Calculated properties

We ran MACE-MPA-0 (machine-learned potential) on Ga2AlP3 (I-4m2) (remark: without LO-TO splitting) and found that its highest optical phonon frequency at Γ is 429 cm⁻¹.

We ran PET-OMat-S (machine-learned potential) on Ga2BAsSb2 (Imm2) (remark: without LO-TO splitting) and found that its highest optical phonon frequency at Γ is 521 cm⁻¹.

When 1T-SnSe2 (P-3m1) (+2.4% biaxial strain in the (0001) plane) is calculated with revPBE+D3(BJ) (remark: without LO-TO splitting), the highest optical phonon frequency at Γ is 232 cm⁻¹.

We ran GGA-PBE on ordered NiS0.5Se0.5 (P-6m2) (remark: without LO-TO splitting) and found that its highest optical phonon frequency at Γ is 224 cm⁻¹.

We ran PET-OMat-S (machine-learned potential) on RuCoB2 (I-4m2) (remark: without LO-TO splitting) and found that its highest optical phonon frequency at Γ is 701 cm⁻¹.

When HfN (P6_3/mmc) (at 10 GPa) is calculated with GGA-PBE (remark: without LO-TO splitting), the highest optical phonon frequency at Γ is 681 cm⁻¹.

When In4TeSe2S (P3m1) is calculated with SevenNet-l3i5+D3(BJ) (machine-learned potential) (remark: without LO-TO splitting), the highest optical phonon frequency at Γ is 256 cm⁻¹.

We ran SevenNet-l3i5 (machine-learned potential) on Li2InPb (Fm-3m) (remark: without LO-TO splitting) and found that its highest optical phonon frequency at Γ is 222 cm⁻¹.

When InGaAl2N4 (I-4) is calculated with DFT-LDA (remark: without LO-TO splitting), the highest optical phonon frequency at Γ is 721 cm⁻¹.

We ran PET-MAD-S 1.6 (machine-learned potential) on Tl2CS (R-3m) (remark: without LO-TO splitting) and found that its highest optical phonon frequency at Γ is 339 cm⁻¹.

We ran DFT-LDA on ordered Sn0.25Ge0.75 (Cmcm) (remark: without LO-TO splitting) and found that its highest optical phonon frequency at Γ is 267 cm⁻¹.

When wurtzite InP (P6_3mc) (+4.5% uniaxial strain along [0001]) is calculated with revPBE (remark: without LO-TO splitting), the highest optical phonon frequency at Γ is 286 cm⁻¹. When unstrained InP (zinc blende, F-43m) is measured, the highest zone-centre phonon is 302 cm⁻¹ (confocal micro-Raman).

When Ta3W4 (R3) is calculated with EAM (force field) (remark: without LO-TO splitting), the highest optical phonon frequency at Γ is 197 cm⁻¹.

We ran MACE-MPA-0 (machine-learned potential) on ordered Cd0.5Zn0.5Se (R3m) (remark: without LO-TO splitting) and found that its highest optical phonon frequency at Γ is 194 cm⁻¹.

We ran MEAM (force field) on MgAl3 (Cmmm) (remark: without LO-TO splitting) and found that its highest optical phonon frequency at Γ is 330 cm⁻¹.

We ran PBE+D3 on KNa2AgO2 (I4mm) (remark: without LO-TO splitting) and found that its highest optical phonon frequency at Γ is 518 cm⁻¹.

When Al2NP (R3m) (+1.5% biaxial strain in the (0001) plane, other dimensions held) is calculated with GGA-PBE (remark: without LO-TO splitting), the highest optical phonon frequency at Γ is 621 cm⁻¹.

When galena (PbS) (+0.75% uniaxial strain along [001]) is calculated with PET-OMat-S (machine-learned potential) (remark: without LO-TO splitting), the highest optical phonon frequency at Γ is 43 cm⁻¹. Experimentally, unstrained PbS (Fm-3m) has a highest zone-centre phonon of 65 cm⁻¹ (at 300 K).

We ran PET-MAD-S 1.6 (machine-learned potential) on α-Sn (Fd-3m) (remark: without LO-TO splitting) and found that its highest optical phonon frequency at Γ is 179 cm⁻¹. Experimentally, Sn (diamond cubic (alpha-Sn), Fd-3m) has a highest zone-centre phonon of 198 cm⁻¹ (film, 300 K, Raman spectroscopy).

We ran PET-OMat-S (machine-learned potential) on ordered W0.5Mo0.5Co3 (P4/mmm) (remark: without LO-TO splitting) and found that its highest optical phonon frequency at Γ is 252 cm⁻¹.

When TiTa2NbC4 (C2/m) is calculated with PET-MAD-S 1.6 (machine-learned potential) (remark: without LO-TO splitting), the highest optical phonon frequency at Γ is 670 cm⁻¹.

When Cd4SSeTe2 (Pm) (at 1 GPa) is calculated with GGA-PBEsol (remark: without LO-TO splitting), the highest optical phonon frequency at Γ is 267 cm⁻¹.

We ran EAM (force field) on PtAgAu2 (P2/m) (remark: without LO-TO splitting) and found that its highest optical phonon frequency at Γ is 172 cm⁻¹.

When Ba2Hf7Se16 (R-3) is calculated with SevenNet-l3i5+D3(BJ) (machine-learned potential) (remark: without LO-TO splitting), the highest optical phonon frequency at Γ is 235 cm⁻¹.

When wurtzite CdTe (P6_3mc) (-0.5% biaxial strain in the (0001) plane) is calculated with SevenNet-0 (machine-learned potential) (remark: without LO-TO splitting), the highest optical phonon frequency at Γ is 129 cm⁻¹. Experiment gives unstrained CdTe (F-43m) a highest zone-centre phonon of 141 cm⁻¹ (Raman scattering).

When α-NaS (at 2 GPa) is calculated with DFT-LDA (remark: doubtful; without LO-TO splitting), the highest optical phonon frequency at Γ is 480 cm⁻¹. When NaS (P63/mmc) at ambient pressure is measured, the highest zone-centre phonon is 450 cm⁻¹ (powder, Raman).

We ran r2SCAN meta-GGA on ordered InP0.5As0.5 (P-4m2) (+2.25% biaxial strain in the (001) plane) (remark: without LO-TO splitting) and found that its highest optical phonon frequency at Γ is 290 cm⁻¹.

When Mg2PtPb (P6_3/mmc) is calculated with PET-OMat-S (machine-learned potential) (remark: without LO-TO splitting), the highest optical phonon frequency at Γ is 286 cm⁻¹.

When rock-salt InN is calculated with GGA-PBEsol (remark: without LO-TO splitting), the highest optical phonon frequency at Γ is 277 cm⁻¹. When InN (F-43m) is measured, the highest zone-centre phonon is 457 cm⁻¹ (film, Raman scattering).

We ran GGA-PBEsol on Sc2PBr (P4/mmm) (at 4 GPa) (remark: without LO-TO splitting) and found that its highest optical phonon frequency at Γ is 237 cm⁻¹.

When a freestanding sheet of ordered AlTe0.5Se0.5 is calculated with GGA-PBE (remark: without LO-TO splitting), the highest optical phonon frequency at Γ is 443 cm⁻¹.

We ran GGA-PBE on Ta2AsP (Imm2) (+4.5% uniaxial strain along [010]) (remark: without LO-TO splitting) and found that its highest optical phonon frequency at Γ is 376 cm⁻¹.